Computed values

potassium nickel fluoride (K4Ni3F12) (space group P4/mmm, No. 123) by r2SCAN+U → maximum on-site magnetic moment 1.71 μB, saturation magnetization 0.00 T, min(E_non-FM) − E_FM -44 meV per magnetic atom
Sr3Fe2O5(OH)2·2H2O (space group C2, No. 5) by r2SCAN+rVV10 → maximum on-site magnetic moment 3.59 μB, saturation magnetization 0.00 T, min(E_non-FM) − E_FM -368 meV per magnetic atom
chromium oxide (Cr2O5) (space group Pmmn, No. 59) by r2SCAN+rVV10 → mass per unit volume 3.47 g/cc, energy above the convex hull of competing phases 59 meV per atom, cohesive energy (E_coh) 4.98 eV/atom
potassium lithium nickel oxide (KLiNi2O4) (space group Cmcm, No. 63) by r2SCAN+U → atomic volume 10.0 Å3/atom
cesium cobalt vanadium chloride (Cs2CoVCl6) (space group P-3m1, No. 164), transition: Néel by r2SCAN linear response, mean field → linear-response MFA antiferromagnetic transition temperature T_N 439 K
Pa-U-Sn compound Pa2USn (space group P4/mmm, No. 123) by r²SCAN → atomic volume 24.2 Å3/atom
strontium magnesium phosphide (Sr2MgP2) (space group Cmc2_1, No. 36) by HSE06 → calculated band gap 1.98 eV
NaAsSeS (space group Pm, No. 6) by HSE06 → calculated direct gap E_g^dir 0.73 eV
vanadium tungsten chloride (VWCl6) (space group R-3, No. 148) by r2SCAN+U → total magnetic moment per atom 0.62 μ_B/atom
quadruple perovskite DyCu3Fe4O12 by r2SCAN+U (remark: 4f moments left out) → maximum on-site magnetic moment 3.90 μB, saturation magnetization 0.00 T, min(E_non-FM) − E_FM -200 meV per magnetic atom
thallium niobium oxide (Tl2Nb2O7) (space group Imma, No. 74) by HSE06 → total magnetic moment per atom 0.00 μ_B/atom
CdBe4S5 (space group I-4m2) by PBE → atomic volume 16.4 Å3/atom
alpha-quartz-type BPO4, compare: structure by PBE against the same structure → GGA-PBE energy difference, this structure minus the lower one in the trial report 41 meV per atom
FeVO3(TeO3) (space group Pm, No. 6) by PBE → formation energy per atom -1.55 eV/atom
Rb2Ge3O7 (space group R-3, No. 148) by HSE06 → calculated direct gap E_g^dir 4.88 eV, mass per unit volume 5.01 g/cc
sodium europium gold silicide (NaEuAu5Si3) (space group P4mm, No. 99) by r²SCAN → formation energy per atom -0.38 eV/atom
BiInTe2 (space group R-3m) by r2SCAN+rVV10 → atomic volume 32.8 Å3/atom
P3O4F5 (space group P1, No. 1) by r2SCAN+D4 → calculated direct gap E_g^dir 6.16 eV
lithium magnesium aluminum arsenide (LiMgAlAs2) (space group P3m1, No. 156) by r²SCAN → calculated band gap 1.29 eV
Lu2CI2 (space group R-3m) by rev-vdW-DF2 → atomic volume 25.2 Å3/atom
strontium cerium nitride (SrCeN2) (space group Pmmm, No. 47) by DD-r2SCANH with spin-orbit coupling → calculated band gap 0.87 eV
CuCrO2 (space group R-3m) by PET-OMat → thermal pressure coefficient at 300 K from a machine-learning potential 2.38 MPa/K
HfGeF8 (space group Cccm, No. 66) by r2SCAN+rVV10 → formation energy per atom -3.33 eV/atom
rutile MgF2 by r²SCAN → incompressibility 105 GPa [lab value: bulk modulus 101.6 GPa (rutile, isothermal, converted from adiabatic, ultrasonic)]
NaSbTeSe (space group P2_12_12_1, No. 19) by r2SCAN+rVV10 → atomic volume 29.0 Å3/atom
silver tin telluride (Ag2SnTe3) (space group Cc, No. 9) by HSE06 → calculated direct gap E_g^dir 0.41 eV
lithium cadmium vanadium oxide (LiCdVO4) (space group Cmcm, No. 63) by r²SCAN → mass per unit volume 4.53 g/cc, energy above the convex hull of competing phases -10 meV per atom, cohesive energy (E_coh) 4.91 eV/atom
Lu4Hf3N4S6 (space group Pm, No. 6) by HSE06 → formation energy per atom -1.97 eV/atom
PbZrF6 (space group Pmma) by r2SCAN+rVV10 → total magnetic moment per atom 0.00 μ_B/atom
Mg3PN (space group I4/mcm, No. 140) by HSE06 → calculated direct gap E_g^dir 2.32 eV
calcium manganese cobalt boride (CaMnCo3B4) (space group P-1, No. 2) by r²SCAN → mass per unit volume 5.65 g/cc, energy above the convex hull of competing phases 17 meV per atom, cohesive energy (E_coh) 5.24 eV/atom, total density of states (TDOS) at E_F 0.25 per eV per atom
rock-salt NbC (space group Fm-3m), compare: mixture by PBEsol → volume V from the PBE functional revised for solids (PBEsol) 11.01 Å3/atom, PBEsol formation energy -0.619 eV/atom [lab value: volume 11.16 Å³/atom (diffraction), formation enthalpy -140.45 kJ/mol (298 K)]